DFT (PBEsol) gives Ga$_{2}$GeIn (space group R-3m, No. 166) (remark: without LO-TO splitting) a highest zone-center phonon frequency of 142 cm-1.
DFT (PBEsol) predicts that ordered In$_{0.8}$Al$_{0.2}$P$_{0.2}$As$_{0.8}$ (space group R3m, No. 160) (remark: without LO-TO splitting) has a highest zone-center phonon frequency of 354 cm-1.
DFT (r2SCAN) gives CN$_{2}$Zn (space group I-42d, No. 122) (-1% uniaxial strain parallel to [110]) (remark: without LO-TO splitting) a highest zone-center phonon frequency of 2111 cm-1.
DFT (PBEsol) predicts that AgInTe2 (space group I-42d) (+2.25% uniaxial strain along [110], other dimensions held) (remark: without LO-TO splitting) has a highest zone-center phonon frequency of 158 cm-1. When unstrained AgInTe2 (I-42d) is measured, the highest zone-centre phonon is 168 cm⁻¹ (far-infrared reflectivity).
DFT (r2SCAN) predicts that GeMgP$_{2}$ (space group P-4m2, No. 115) (remark: without LO-TO splitting) has a highest zone-center phonon frequency of 391 cm-1.
BEEF-vdW gives PbSe$_{2}$Sn (space group P4/mmm, No. 123) (+1.6% biaxial strain in (001), no Poisson relaxation) (remark: without LO-TO splitting) a highest zone-center phonon frequency of 84 cm-1.
DFT (r2SCAN) gives O$_{6}$Sc$_{2}$Sr$_{3}$ (space group I4/mmm, No. 139) (under biaxial strain of +1.2% in the (001) plane) (remark: without LO-TO splitting) a highest zone-center phonon frequency of 690 cm-1.
HSE03 gives B$_{2}$Co$_{2}$Ta (space group I4/mmm, No. 139) (under biaxial strain of -0.75% in the (110) plane) (remark: without LO-TO splitting) a highest zone-center phonon frequency of 677 cm-1.
SevenNet-l3i5+D3(BJ) (machine-learned potential) gives Ag2TeF6 (space group P-31m) (remark: without LO-TO splitting) a highest zone-center phonon frequency of 506 cm-1.
DFT (r2SCAN) predicts that O$_{4}$Sc$_{5}$Y$_{3}$ (space group C2, No. 5) (remark: without LO-TO splitting) has a highest zone-center phonon frequency of 463 cm-1.
DFT (PBEsol) predicts that AgClSSr (space group P4/nmm, No. 129) (+2.4% uniaxial deformation along [001], cell otherwise fixed) (remark: without LO-TO splitting) has a highest zone-center phonon frequency of 266 cm-1.
rVV10 predicts that MoP (space group P-6m2, No. 187) (+1.6% uniaxial strain parallel to [1-100]) (remark: without LO-TO splitting) has a highest zone-center phonon frequency of 386 cm-1. In the lab, unstrained MoP (P-6m2) shows a highest zone-centre phonon of 409 cm⁻¹ (single crystal, Raman at room temperature).